At the r²SCAN level, Cu₂SeTe in Pmm2, #25 shows a density of states within about 0.4 eV of the Fermi energy of 0.411 states/eV per atom.

At the r²SCAN+rVV10 level, VTiO₄ in Cm, #8 shows a net spin moment of 0.2 Bohr magnetons per atom.

According to PBEsol, AlGa3PSb3 in Pm has a mean atomic volume of 26 Å^3/atom.

At the LDA level, γ-TaNO(100) (film thickness 18.7 Å) shows a valence band maximum below the vacuum level of 7.0 eV.

At the r²SCAN level, diamond cubic elemental tin shows a Poisson's ratio (Hill) of 0.255, a polycrystalline longitudinal sound velocity of 3.706 km s⁻¹, a shear sound speed (polycrystalline) of 2.125 km s⁻¹ and a ΘD (elastic) of 214.1 K. Experiment gives it a Debye temperature of 210 K (gray, calorimetric, low-temperature limit). Experiment gives Sn (I41/amd) a Poisson's ratio of 0.36, a longitudinal speed of sound of 3.32 km/s (293 K, isotropic solid) and a transverse speed of sound of 1.67 km/s (298 K).

At the PET-MAD-S 1.6 (machine-learned potential) level, beta-trisilicon tetranitride(0001) in P6₃/m, #176 (film thickness 7.3 Å) shows a surface energy per unit area of 3.0 J/m². Experimentally, Si3N4 (phase not stated) has a mean surface energy of 1.8 J/m² (clean powder surface).

According to PBEsol, Nb₂Ta₂PN₃ in C2, #5 has an E_f of -1.0 eV atom⁻¹.

According to PBE, Al₂GaP₃(112̄0) in P3m1, #156 (film thickness 7.7 Å) has an electron affinity (EA) of 4.3 eV.